Computed values

RPBE predicts that Ga6PNAs3Sb in Cm (remark: doubtful: it includes the strain energy of another functional's geometry) has an energy of mixing from Ga6P2As3Sb and Ga6N2As3Sb in the Cm structure of -5.799 meV/atom.
GGA-PBEsol gives a slab cut parallel to the (10-10) plane of Ru (approximately 12 Å thick) a lattice constant a of 2.688 Å, a lattice constant b of 4.249 Å, a mean distance to the nearest neighbour of 2.609 Å and a height between the outermost atoms of 9.889 Å.
PBE+D3 predicts that a 2D slab of tetradymite-type Bi2SeTe2 in R-3m (thickness of 3 layers) has a calculated smallest direct gap of 0.394 eV. In the lab, bulk Bi2SeTe2 (R-3m) shows a band gap of 0.3 eV.
GGA-PBEsol predicts that the (110) surface of BeO in P4_2/mnm (d_slab = 8.2 Å) (remark: doubtful: the cell's symmetry or starting geometry may have kept it from a lower structure) has an electron affinity of 3.46 eV. As measured, BeO (P63mc) has an electron affinity of 1.5 eV.
PET-OMat-S (machine-learned potential) predicts that NbTiCN in I-4m2 has a shear modulus (Hill average) of 166.2 GPa, a Young's modulus (Hill average) of 414.6 GPa, a highest zone-centre vibration of the computed cell of 712.1 cm⁻¹ and an energy of mixing from TiNbN2 and TiNbC2 in the P4/mmm structure of -34.53 meV/atom. Experiment gives NbTiCN (alloy, Fm-3m) a Young's modulus of 460 GPa (sound velocity).
GGA-PBE predicts that the (110) surface of Nb (d_slab = 18.7 Å) has a surface energy of 2.06 J/m2. Experiment gives Nb (Im-3m) a mean surface energy of 2.1 J/m² (high temperature, near melting point).
LDA predicts that a 2D slab of GaCuI4 in C2/m (1L) has a cleavage energy of 0.14 J/m2.
HSE03 predicts that TiSiC2 in R3m has a calculated widest gap near the Fermi level of 1.931 eV and a calculated gap between filled and empty levels of 1.931 eV.
GGA-PBEsol predicts that Al5PAs4 in I-4m2 has a transverse speed of sound in a polycrystal of 3.433 km/s and an elastic Debye temperature of 403.5 K.
vdW-DF-C09 predicts that the (11-20) surface of CdSnP2 in R3m (6.2 Å film) has a work function of 5.05 eV.
r²SCAN gives AgSrAs in P6_3/mmc a lattice constant a of 4.536 Å and a lattice constant c of 8.394 Å. In the lab, AgSrAs (P63/mmc) shows a = 4.528, c = 8.294 Å (powder XRD).
GGA-PBEsol predicts that Co substituting for Ni in NiSi2 in Fm-3m (25% Co) has a lattice constant a of 5.354 Å, a mean distance from the doped site to its 8 nearest neighbours of 2.301 Å and a change in volume per atom of -2.002 %.
LDA gives Zn_Zr (q = 0) in C15 Zn2Zr in Fd-3m (24-atom supercell) a density of states within about 0.4 eV of the Fermi level of 0.776 states/eV per atom.
PBE+D3(BJ) predicts that TiSSe in P3m1 has a density of states within about 0.2 eV of the Fermi level of 0.249 states/eV per atom and a mean Fermi velocity of 3.661 10⁵ m/s.
r²SCAN predicts that Ni2Pt2MoTi in Cm has a density of states within about 0.2 eV of the Fermi level of 0.628 states/eV per atom.
r²SCAN gives Ni3Ag3Sn2 in P-4m2 a density of states within about 0.4 eV of the Fermi level of 0.508 states/eV per atom.
r²SCAN gives Ta substituting for Mo (site 3 of 3) in W2Mo5 in C2/m (1 in 20) a density of states within about 0.4 eV of the Fermi level of 0.508 states/eV per atom.
GGA-PBEsol predicts that a 2D slab of Mn2AsPS6 has a magnetic moment of 0.40 μB/atom.
GGA-PBEsol gives a neutral N vacancy (next to 4 Sc and 2 Y) in YSc2N3 in P4/mmm (48-atom cell) (remark: doubtful) a net spin moment of the cell of 0.230 μB and a largest spin moment on one atom of 0.009 μB.
GGA-PBE gives In_Si (site 3 of 4) in Ti2ZrHfSi4 in Pm (In doping level: 12.5%) a density of states within about 0.4 eV of the Fermi level of 0.446 states/eV per atom.
PET-OMAD-S+D3(BJ) (machine-learned potential) gives the (010) surface of InSc3N4 in C2/m (d_slab = 8.0 Å) a surface energy of 3.20 J/m2.
r2SCAN+D3(BJ) gives gray As in R-3m a bulk modulus of 44 GPa. In experiments on it, the bulk modulus is 41.2 GPa (single crystal, single-crystal X-ray diffraction in helium at room temperature).
AM05 predicts that Cd3SSeTe in Cm has a formation energy of -0.50 eV/atom.
LDA gives A15 Nb3Sn in Pm-3n a density of states within about 0.4 eV of the Fermi level of 1.218 states/eV per atom.